Simulation summary

We ran SevenNet-l3i5 (machine-learned potential) on Na4TaNb3Se6Te2 (Cm) and found that its volume is 22.1 Å³/atom. We ran HSE06 on B82-Zr2Al (P63/mmc) and found that its volume is 20.5 Å³/atom. We ran PBEsol on Cs3RbC4O4 (Amm2) and found that its volume is 20.3 Å³/atom. We ran EAM (force field) on Ti7Fe4Co2 (C2/m) and found that its volume is 14.4 Å³/atom. When InLaGa (P-62m) is calculated with PBEsol, the volume is 24.8 Å³/atom. We ran PET-OMat-S (machine-learned potential) on Sc5Pd4Zn (P4/mmm) and found that its volume is 18.4 Å³/atom. When TaRh (Pmma) is calculated with r2SCAN, the volume is 15.6 Å³/atom. When Ag2Zn2InGa (Pm) is calculated with PBEsol, the volume is 17.2 Å³/atom. We ran r²SCAN+D3(BJ)-ATM on HfTiNbPd (P4mm) and found that its volume is 17.5 Å³/atom. When NbIr3 (P63/mmc) is calculated with r2SCAN, the volume is 14.8 Å³/atom. Experimentally, NbIr3 (Pm-3m) has a volume of 14.75 Å³/atom (diffraction). When InGa3N2Sb2 (R3m) is calculated with PBEsol, the volume is 20.3 Å³/atom. When Zn3SiGe2C3S3 (P31m) is calculated with PET-OMat-S (machine-learned potential), the volume is 15.1 Å³/atom. When Nb6Ta5Ti (Immm) is calculated with PBEsol, the volume is 17.5 Å³/atom. We ran PET-OMat-S (machine-learned potential) on HfTiGe (P-62m) and found that its volume is 17.8 Å³/atom. When Sr2Pd3ZnAl2Ga2 (I212121) is calculated with PBEsol, the volume is 19.7 Å³/atom. We ran SevenNet-0 (machine-learned potential) on Ni2AuSn2 (P3m1) and found that its volume is 17.5 Å³/atom. We ran PBEsol on BaScZn2 (P4/mmm) and found that its volume is 23.6 Å³/atom. We ran MACE-MPA-0+D3(BJ) (machine-learned potential) on Hg2OS (I-42d) and found that its volume is 21.5 Å³/atom. When Sc2CuAg3 (P4mm) is calculated with SevenNet-0 (machine-learned potential), the volume is 18.2 Å³/atom. We ran r²SCAN+rVV10 on TaSn3Te6Se2 (Pm) and found that its volume is 31.0 Å³/atom. We ran r²SCAN+SOC on MgTaOs2 (P4/mmm) and found that its volume is 15.5 Å³/atom. We ran r2SCAN on V5W4Cr (P4/mmm) and found that its volume is 14.0 Å³/atom. We ran PET-OMAD-S+D3(BJ) (machine-learned potential) on KNa2Au3AsP (R3m) and found that its volume is 21.5 Å³/atom. When SrCaAg4Al4 (Imma) is calculated with r2SCAN, the volume is 21.3 Å³/atom. When La2NiPtPd4B (I4mm) is calculated with MACE-MPA-0 (machine-learned potential), the volume is 17.3 Å³/atom. When TaV3Cr2Co2 (I4mm) is calculated with PET-OMat-S (machine-learned potential), the volume is 12.8 Å³/atom. We ran PBEsol on HfZr3CN2 (C2) and found that its volume is 13.7 Å³/atom. When BaSr3O3 (R3m) is calculated with N12, the volume is 27.1 Å³/atom. We ran r2SCAN on KTlAu2I4 (I222) and found that its volume is 39.5 Å³/atom. We ran PBEsol on Ag2GaS3 (Cc) and found that its volume is 21.3 Å³/atom. We ran vdW-DF on CuNCO (P21/m) and found that its volume is 14.6 Å³/atom. We ran SevenNet-0 (machine-learned potential) on Mg4SnSe2STe2 (Pm) and found that its volume is 23.9 Å³/atom.